Compound & Space group & Case & Theory & Remark & Result & experiment \\
\hline
Sn3GeSSe7 & No. 6 & atomically thin sheet, 1 monolayer & LDA & doubtful: it includes the strain energy of another functional's geometry & E_f -0.25 eV/atom & - \\
MnP-type PdSn(100) slab & - & thickness t = 12.3 Å & LDA & - & work function Φ 4.63 eV & - \\
WZ GaAs(10-10) slab & - & thickness t = 6.9 Å & HSE06@PBE & - & calculated direct gap E_g,dir 1.770 eV & bulk GaAs (cubic, F-43m): band gap = 1.42 eV (direct) \\
CaBaZr2O6 & No. 38 & - & r2SCAN & doubtful & m_h* (harmonic average over directions) 2.211 m0 & - \\
AgBiOTe & P4/nmm & - & SevenNet-l3i5 (machine-learned potential) & - & G_H 19.90 GPa; Young's modulus E in the Hill approximation 54.34 GPa; elastic modulus C11 106.6 GPa; elastic modulus C12 60.07 GPa; elastic modulus C13 49.23 GPa; elastic modulus C33 83.86 GPa & - \\
TiPtSeS2Te & - & atomically thin sheet & r2SCAN & - & calculated energy band gap 0.00 eV & - \\
B3 AlP & - & - & PBE0@PBE & - & calculated energy band gap 2.95 eV & band gap = 2.45 eV (300 K, indirect absorption edge) \\
Ga2SeS & No. 156 & Ge substitutional on Ga (GeGa) (site 4 of 4), 1 out of 16 & PBE+D3 & doubtful: the moment doesn't fit the electron count, so bands are partly filled on this k-mesh & total spin moment m_s of the cell 0.554 Bohr magnetons; highest spin moment of any atom 0.119 Bohr magnetons & - \\
WMoS4 & No. 12 & atomically thin sheet, 4-layer stack & LDA & - & calculated direct gap E_g,dir 1.496 eV & bulk Mo0.5W0.5S2 (alloy, 2H, P63/mmc): smallest direct gap = 1.94 eV (80 K, reflectance spectroscopy) \\
CsHgF3 & No. 123 & neutral H interstitial (H_i), +2% biaxial (001) strain, 30-atom supercell, elemental reference states & PBE+D3 & doubtful: it includes the strain energy of another functional's geometry & formation energy E_f 2.58 eV & - \\
W2SSe3 & P21/m & sheet, 2 layers & PBE+D3(BJ) & - & E_vac − E_CBM 3.92 eV & - \\
cubic BaCl2 & Fm-3m & (110) surface, 10.3 Å film & r2SCAN & - & E_vac − E_CBM 1.02 eV & - \\
CuPt-ordered AlGaAs2(11-20) slab & - & thickness t = 10.2 Å & PET-OMat-S (machine-learned potential) & - & surface energy σ 0.64 J/m^2 & - \\
Ni2SeTe & No. 99 & atomically thin sheet, 2-layer stack & r2SCAN & doubtful & work function Φ 5.08 eV & - \\
WMo2(010) slab & No. 69 & thickness t = 11.2 Å & PBEsol & - & work function Φ 4.68 eV & - \\
Y2PBrCl2 & No. 47 & - & PBEsol & doubtful & N(E) within ~0.4 eV of E_F 0.232 states/eV per atom & - \\
half-Heusler ScAuSn & F-43m & - & HSEsol & - & calculated E_LUMO − E_HOMO 0.298 eV & - \\
SnPb2S3(001) slab & No. 71 & thickness t = 12.4 Å & PBEsol & - & calculated energy band gap 0.58 eV & - \\
In2PSb & P3m1 & - & PBEsol & - & elastic modulus C33 106.3 GPa; elastic modulus C44 19.32 GPa & - \\
Cs3HF2 & Immm & - & PBEsol+D3(BJ) & - & m_h* (harmonic average over directions) 1.692 m0 & - \\
MgSiN2(11-20) slab & No. 156 & thickness t = 4.7 Å & r2SCAN & - & E_vac − E_CBM 3.46 eV & - \\
Ti4IrNi3Si4 & No. 6 & neutral Ti vacancy defect (VTi) (next to 2 Ir, 4 Ni and 5 Si), supercell size: 24 atoms & r2SCAN & - & average outward relaxation of the first-neighbor shell around the defect -0.028 Å; maximum host-atom displacement 0.118 Å & - \\
SnSi5(100) slab & No. 119 & d_slab = 4.0 Å, hydrogen termination & HSE06@PBE & - & E_vac − E_CBM 2.88 eV & - \\
GeSiN2O(100) slab & No. 4 & thickness t = 9.7 Å & r²SCAN+D3(BJ) & - & E_vac − E_CBM 3.70 eV & - \\
PbSiGe2 & No. 8 & - & r2SCAN & doubtful: it includes the strain energy of another functional's geometry & E_f 0.18 eV/atom & - \\
AlBN2 & - & sheet & rVV10 & - & E_vac − E_CBM 2.21 eV & - \\
Ga3AlAs4 & No. 156 & - & PET-OMat-S (machine-learned potential) & - & atomic volume 23.7 Å3/atom & - \\
RbReN2F2 & No. 15 & - & PBEsol & - & atomic volume 16.8 Å3/atom & - \\
GeSiO4(100) slab & No. 113 & thickness t = 6.5 Å & HSE06@PBE & - & calculated energy band gap 4.70 eV & - \\
L21 LuAu2In(110) slab & - & thickness t = 4.9 Å & r2SCAN & doubtful: it includes the strain energy of another functional's geometry & surface energy σ 0.97 J/m^2 & - \\
W3MoN4 & No. 187 & O substitutional on N (ON) (next to 6 W), 1 out of 12 & PBE & - & N(E) within ~0.4 eV of E_F 0.497 states/eV per atom & - \\
SnBiSbTe4 & No. 160 & atomically thin sheet, 2-layer stack & HSEsol & doubtful & E_vac − E_CBM 4.49 eV & - \\